First-principles data

MACE-MPA-0+D3(BJ) (machine-learned potential) gives Cs<sub>2</sub>ThPbS<sub>4</sub> [No. 10] an average volume per atom of 31.5 Å^3/atom.
HISS gives ordered Si<sub>0.25</sub>Ge<sub>0.75</sub>O<sub>2</sub> [No. 81] a theoretical band gap of 7.23 eV.
hybrid DFT (HSE06) gives MgZn<sub>5</sub>S<sub>4</sub>Te<sub>2</sub> [No. 8] a crystallographic density D<sub>x</sub> of 4.368 g/cc, a mean distance to the closest neighbouring atom of 2.416 Å, a lattice parameter along the a axis of 14.95 Å, a b-axis lattice constant of 4.048 Å, a lattice parameter c of 9.592 Å and a β (conventional cell) of 105.7 deg.
DFT (PBEsol) gives Hf2AlN [Immm] an average volume per atom of 15.5 Å^3/atom.
DFT (r2SCAN) gives Zn<sub>3</sub>AsCl<sub>2</sub>I [No. 6] an average nearest-neighbor distance at the 4-coordinate As site of 2.364 Å.
Stillinger-Weber (force field) predicts that Cd7HgTe8 [P3m1] has a B<sub>0</sub> of 43 GPa.
DD-r2SCANH predicts that rucklidgeite (PbBi2Te4) [R-3m] has a theoretical band gap of 0.99 eV. Experimentally, it has a band gap of 0.23 eV (an indirect gap, at 17 K, by angle-resolved photoemission, on a single crystal).
DFT (PBEsol) predicts that TiFe<sub>2</sub>Sn [No. 225] (same cell size and shape as TiRu<sub>2</sub>Sn) (remark: doubtful) has a density of electronic states g(E) within roughly 0.2 eV on either side of the Fermi level of 1.212 states/eV per atom, a mean Fermi speed of 2.232 10⁵ m/s, a spin polarization around the Fermi energy of -31.02 % and a largest on-site spin moment of 1.537 μ_B.
DFT-LDA gives TiBiS<sub>2</sub> [No. 187] an average volume per atom of 20.5 Å^3/atom.
OFR2 gives PdPt<sub>2</sub>Bi<sub>2</sub> [No. 166] (-2% isotropic strain within the (0001) plane) an average volume per atom of 20.7 Å^3/atom.
DFT (PBEsol) gives TaZn<sub>6</sub>Al [No. 123] a wavenumber of the lowest-lying optical phonon at the Brillouin zone centre (negative if imaginary) of 86.07 cm^-1, a ρ<sub>ab</sub> (phonon-limited, 300 K) of 17.78 uOhm cm, a ρ<sub>ph</sub>(300 K) along c of 22.14 uOhm cm, an electron-phonon coupling parameter of 0.397 and a conduction-electron mean free path at 300 K of 8.784 nm.
hybrid DFT (HSE06) gives AgAt [F-43m] a theoretical direct gap E<sub>g</sub>,dir of 1.479 eV.
DFT (PBEsol) predicts that TiNi<sub>2</sub>Si [No. 225] has an elastic stiffness c44 of 74.60 GPa and a VRH Poisson's ratio of 0.426.
PET-MAD-S 1.6 (machine-learned potential) gives Ga<sub>6</sub>P<sub>3</sub>As<sub>2</sub>Sb [No. 25] an elastic Debye temperature θ<sub>D</sub> of 346.4 K.
mBEEF predicts that Sr2MgS3 [P-3m1] has an average volume per atom of 24.2 Å^3/atom.
PET-OMat-S (machine-learned potential) predicts that Hf<sub>4</sub>CN<sub>2</sub> [No. 139] has a B<sub>0</sub> of 209 GPa.